Computed values

## HfCoNiSi2 in C2/m, Al substituting for Si (next to 3 Co, 1 Ni and 1 Si), 1 in 12
r2SCAN meta-GGA results
lattice constant a: 10.37 Å
lattice constant b: 3.706 Å
lattice constant c: 7.414 Å
mean distance from the doped site to its 5 nearest neighbours: 2.302 Å
change in volume per atom: 0.778 %

## chalcopyrite ZnGeP2, (110) surface, 7.7 Å film
GGA-PBEsol results
ionization potential: 5.31 eV

## CoAl6 in C2/m, (100) surface, 4.3 Å film
r2SCAN meta-GGA results
work function: 4.33 eV

## MgCu2-type Al2Sr in Fd-3m, Al_i[0] defect, 24-atom cell
LAK results
density of states within about 0.4 eV of the Fermi level: 0.388 states/eV per atom

## AuAgMg2 in P4/mmm
DFT-LDA results
volume: 16.8 Å³ per atom

## tetragonal YOCl, H_i[0] defect, 24-atom cell
GGA-PBEsol results
remark: doubtful
net spin moment of the cell: 0.001 μB
largest spin moment on one atom: 0.000 μB

## ordered GaP0.4As0.6 in Imm2
PET-OMAD-S+D3(BJ) (machine-learned potential) results
remark: without LO-TO splitting
top optical phonon: 372 cm⁻¹

## GeSiO4 in P-421m, neutral O interstitial, 24-atom cell
GGA-PBEsol results
largest shift of a host atom: 0.706 Å

## ordered InP0.6As0.4 in I-4m2, (100) surface, 4.2 Å film
GGA-PBEsol results
mean distance to the nearest neighbour: 2.513 Å
distance between the film's outermost nuclei: 2.917 Å
shortest distance between two atoms: 2.482 Å

## Ga2TeSe in P-3m1, sheet, 1 layer
PBE+D3(BJ) results
remark: doubtful
electron affinity: 3.82 eV

## CdAs in Pbca, (010) surface, 7.8 Å film
GGA-PBEsol results
ionization potential: 4.61 eV

## ordered CdSe0.5Te0.5 in P3m1, S_Se defect, 1 in 9
PBE+D3(BJ) results
substitution energy: -0.18 eV

## WS2, two-dimensional (2D) nanosheet
GGA-PBE results
computed widest gap near the Fermi level: 1.950 eV
computed gap between filled and empty levels: 1.950 eV

## Au2O3 in Fdd2
MACE-MPA-0 (machine-learned potential) results
volume: 14.1 Å³ per atom
observed: volume 12.95 Å³/atom (diffraction)

## Si4CGe3 in Cm, Cu_i[0] defect, 32-atom cell
r2SCAN meta-GGA results
largest shift of a host atom: 1.398 Å

## ordered W0.5Mo0.5S2 in Pmmn, two-dimensional (2D) nanosheet, 1 layer
r2SCAN+rVV10 results
electron affinity: 4.20 eV

## ordered Cu2Sb0.5As0.5 in P4mm, V_Cu[0] defect (next to 1 As, 4 Cu and 4 Sb), 24-atom cell
GGA-PBE results
density of states within about 0.4 eV of the Fermi level: 0.316 states/eV per atom

## Sc2InN3 in Immm, (010) surface, 6.8 Å film
DFT-LDA results
computed band gap: 1.08 eV

## HgCs2O2 in I4/mmm, (110) surface, 9.6 Å film
GGA-PBE results
surface energy: 0.11 J/m²

## graphite (C) in P63/mmc, two-dimensional (2D) nanosheet, 1 layer
HSE06 hybrid DFT results
remark: doubtful
work function: 4.31 eV
observed: C (graphene monolayer on H-terminated SiC, P63/mmc): work function 4.79 eV (monolayer, film, frequency-modulated Kelvin probe force microscopy)

## ordered Sn0.5Si0.5O2 in Cmmm, (010) surface, 13.0 Å film
GGA-PBE results
computed band gap: 1.40 eV

## VRu3Zr3Si2 in P-62m, (10-10) surface, 5.7 Å film
r2SCAN meta-GGA results
density of states within about 0.2 eV of the Fermi level: 0.964 states/eV per atom

## GaAl3As4 in R3m, Pb substituting for Al (site 3 of 3), 1 in 12
r2SCAN meta-GGA results
computed gap between filled and empty levels: 0.000 eV

## Ru in Fm-3m, (111) surface, 11.0 Å film
r2SCAN meta-GGA results
remark: doubtful: it includes the strain energy of another functional's geometry
surface energy: 2.47 J/m²